Calculated properties

tetragonal germanium tetrabromide (GeBr4) in I-42m, under 3 GPa pressure
functional: r²SCAN+D3(BJ)-ATM
volume per atom: 28.2 Å³ per atom
measured: GeBr4 (P21/c) at ambient pressure: volume = 34.68 Å³/atom (93 K, diffraction)

C4H4Cl2HgN2O in P21/c, at 6 GPa
functional: PET-OMat-S+D3(BJ) (machine-learned potential)
volume per atom: 10.8 Å³ per atom
measured: C4H4Cl2HgN2O (P21/c) at ambient pressure: volume = 13.60 Å³/atom (295 K, diffraction)

PdSe in P63/mmc
functional: rVV10
volume per atom: 19.4 Å³ per atom
measured: PdSe (P42/mbc): volume = 19.50 Å³/atom (153 K, diffraction)

orthorhombic BaGa4O7 in Pmn21, (001) in-plane biaxial strain of +0.5%
functional: DFT-HSE06
volume per atom: 14.9 Å³ per atom

tetragonal ZrNbGe in P4/nmm
functional: DFT-PBEsol
volume per atom: 18.2 Å³ per atom

monoclinic NbHfPt2Te8 in C2/m
functional: rVV10
volume per atom: 28.6 Å³ per atom

tetragonal TiNbPd8 in P4/m
functional: DFT-r2SCAN
volume per atom: 15.1 Å³ per atom

AgCuNiSn in Pmmm
functional: rVV10
volume per atom: 15.8 Å³ per atom

orthorhombic Sn3S2Te in Immm
functional: PET-OMAD-S (machine-learned potential)
volume per atom: 26.1 Å³ per atom

trigonal Sr3Al3Si2SbO14 in P321, (0001) in-plane biaxial strain of -1.5%
functional: DFT-r2SCAN
volume per atom: 12.5 Å³ per atom

Cu3Co4Ni5 in Pmm2
functional: EAM (force field)
volume per atom: 11.2 Å³ per atom

cubic FeNi in Pm-3m
functional: MEAM (force field)
volume per atom: 11.6 Å³ per atom
measured: FeNi (P4/mmm): volume = 11.49 Å³/atom (diffraction)

hexagonal MnNiGe in P63/mmc
functional: DFT (LDA)
volume per atom: 11.5 Å³ per atom

orthorhombic Mg3YTe4 in Cmmm, (001) in-plane biaxial strain of +3%
functional: DFT-r2SCAN
volume per atom: 28.7 Å³ per atom

TiSb4 in Ibam
functional: rVV10
volume per atom: 26.7 Å³ per atom

MgZr2Pt4Zn in R-3m
functional: r²SCAN+SOC
volume per atom: 16.9 Å³ per atom

C4H6N4O3S2 in P-1
functional: r²SCAN+D3(BJ)
volume per atom: 10.5 Å³ per atom
measured: volume = 10.81 Å³/atom (100 K, diffraction)

RuAl2 in Pnma
functional: DFT-PBEsol
volume per atom: 13.8 Å³ per atom

monoclinic Y4Hf3Zr3O18 in Cm, under 7.5 GPa pressure
functional: SevenNet-0 (machine-learned potential)
volume per atom: 13.9 Å³ per atom

tetragonal MgTiN2 in I-42d
functional: MS1
volume per atom: 12.5 Å³ per atom

stibnite antimony sulfide, (100) in-plane biaxial strain of -0.75%
functional: MACE-MPA-0+D3(BJ) (machine-learned potential)
volume per atom: 23.8 Å³ per atom
measured: unstrained Sb2S3 (Pnma): volume = 24.33 Å³/atom (225 K, diffraction)

rhombohedral CoPd5 in R32, (0001) in-plane biaxial strain of -3%
functional: DFT-PBEsol
volume per atom: 13.6 Å³ per atom

Ni3Sn in P63/mmc, at 8 GPa
functional: PET-OMat-S (machine-learned potential)
volume per atom: 12.3 Å³ per atom
measured: Ni3Sn (P63/mmc) at ambient pressure: volume = 12.89 Å³/atom (diffraction)

rhombohedral Cd6Zn in R-3
functional: SevenNet-l3i5 (machine-learned potential)
volume per atom: 22.1 Å³ per atom

cubic TiRuRhAl in F-43m
functional: MS0
volume per atom: 13.8 Å³ per atom

PdCo3Au3In5 in P3m1
functional: DFT (LDA)
volume per atom: 18.1 Å³ per atom

orthorhombic HgMg2SeTe2 in C222
functional: DFT-HSE06
volume per atom: 28.2 Å³ per atom

hexagonal Ti2PtCuAl2 in P-6m2, -2.4% strain applied along the [1-100] axis
functional: r²SCAN+SOC
volume per atom: 14.8 Å³ per atom

HfZrPt12In2 in I4/mmm, +3% biaxial strain in the (110) plane
functional: HSE12s
volume per atom: 16.3 Å³ per atom

tetragonal MgCu2HfTe4 in I-42m
functional: WC
volume per atom: 29.2 Å³ per atom

trigonal Pb2Mg2SSe3 in P3m1
functional: DFT-HSE06
volume per atom: 31.0 Å³ per atom

Tl2SnCl6 in Fm-3m
functional: DFT-PBEsol
volume per atom: 26.7 Å³ per atom
measured: volume = 27.53 Å³/atom (diffraction)